Within SCAN+rVV10, HfCuN2 (P3m1) is found to have a calculated band gap of 0.00 eV.
Cd3Mg2Te5 (R3m) ((10-10) biaxial strain, ε = -3%) was studied in HSE06, where its calculated smallest direct gap equals 1.937 eV, its energy relative to the unstrained cell equals 11.87 meV/atom and its mean in-plane stress, positive in tension equals -1.831 GPa. Experimentally, Cd0.6Mg0.4Te (alloy, F-43m) has a band gap of 2.35 eV (film, 5 K).
Within r2SCAN, InAlN2 (R-3m) (+3.6% biaxial strain in the (0001) plane) is found to have an energy relative to the unstrained cell of 41.10 meV/atom and a mean in-plane stress, positive in tension of 16.72 GPa.
Within PBEsol, ZrNbB4 (Pmma) (2 + 2 superlattice) is found to have a resistivity at 300 K of 12.0 μΩ cm.
Sn2ZrHfTe8 (I-4m2) was studied in GAM, where its calculated band gap equals 0.00 eV.
Al3GaAsP2Sb (Amm2) was studied in HSE06, where its calculated band gap equals 1.00 eV.
Within PBEsol, Pt2Cu3Ag (P3m1) is found to have a bulk modulus of 196 GPa.
Within HISS, SnCuZr (P-6m2) is found to have a calculated band gap of 0.00 eV.
Within HSEsol, Ni2ZnCa2 (Immm) is found to have a lowest optical phonon at the zone centre (negative if imaginary) of 103.3 cm⁻¹.
Within HSE06, Cd3BeTe4 (I-42m) is found to have a volume of 31.5 Å³ per atom.
Cd3S2Se (C2/c) was studied in rev-vdW-DF2, where its volume equals 21.8 Å³ per atom.
Within LAK, Hf3TiC4 (Pm-3m) is found to have a volume of 12.2 Å³ per atom.
BiRuLaO6 (P312) was studied in MACE-MPA-0 (machine-learned potential), where its lowest optical phonon at the zone centre (negative if imaginary) equals 59.30 cm⁻¹.
PdYP (P6_3/mmc) ((0001) plane strained biaxially by +3%, remaining dimensions unchanged) was studied in HISS, where its calculated band gap equals 0.00 eV.
Ga3NPSb (P3m1) (+2.25% shear strain between [0001] and [11-20]) was studied in PET-OMat-S (machine-learned potential), where its lowest optical phonon at the zone centre (negative if imaginary) equals 43.32 cm⁻¹.
Au4Hf (I4/m) was studied in LDA, where its volume equals 17.0 Å³ per atom.
Al5CuPt2 (Pm) was studied in optB88-vdW (remark: doubtful: it includes the strain energy of another functional's geometry), where its energy of formation equals -0.52 eV per atom.
Within PET-OMat-S (machine-learned potential), Al2CuAg (R3m) is found to have an energy of formation of -0.08 eV per atom.
Within PBEsol, Na2H2ClF3 (Pm) is found to have a calculated band gap of 4.90 eV.
BaMg2As2 (I4/mmm) was studied in PBEsol, where its energy of formation equals -0.93 eV per atom.
IrCsRb2Cl6 (I4/m) was studied in r2SCAN, where its mean electronic relative permittivity equals 2.792, its long-wavelength refractive index (mean over directions) equals 1.671 and its birefringence (extraordinary less ordinary index) equals 0.011.
Within r2SCAN, NbCuO3 (C2/m) ((100) biaxial strain, ε = +1.5%) is found to have a lattice constant a of 9.487 Å, a lattice constant b of 8.678 Å, a lattice constant c of 6.846 Å, a density of 4.820 g/cm³, a mean distance to the nearest neighbour of 1.840 Å and a shortest distance from O to its first shell of neighbours of 1.789 Å. Measurements on NbCuO3 (C2/m) find a = 9.499, b = 8.439, c = 6.768 Å (powder X-ray diffraction, on the paper's own axes).
BiTiS2 (P-6m2) (at the lattice parameters of TiBiSe2) was studied in rSCAN, where its net moment equals 0.20 μB per atom.
Co2LaSiGe (I4mm) was studied in r2SCAN, where its volume equals 16.5 Å³ per atom.
Within MACE-MPA-0 (machine-learned potential), Zn5AgNi (P4/mmm) is found to have a lowest optical phonon at the zone centre (negative if imaginary) of 60.97 cm⁻¹.
Within LDA (VWN), SnFeCd (P4/nmm) is found to have a density of states within about 0.4 eV of the Fermi level of 1.037 states/eV per atom and a largest spin moment on one atom of 2.120 μB.
Within HISS, GaCaN (P4_2/mmc) is found to have a density of states within about 0.2 eV of the Fermi level of 0.298 states/eV per atom.
Zn4SeSPo2 (I-4) (+3% strain applied along the [110] axis) was studied in PBEsol (remark: without LO-TO splitting), where its top optical phonon equals 279 cm⁻¹.
Within PBEsol, TaTiW2 (P2/m) is found to have an energy of formation of -0.04 eV per atom.
HfYB4 (P6/mmm) (superlattice, 1/1 stacking) was studied in SCAN, where its volume equals 10.8 Å³ per atom.
Within r2SCAN, B2PN (P-4m2) (remark: without LO-TO splitting) is found to have a top optical phonon of 922 cm⁻¹.
Within PBEsol, YLa3O (Pm-3m) (under 2 GPa) (remark: without LO-TO splitting) is found to have a top optical phonon of 316 cm⁻¹.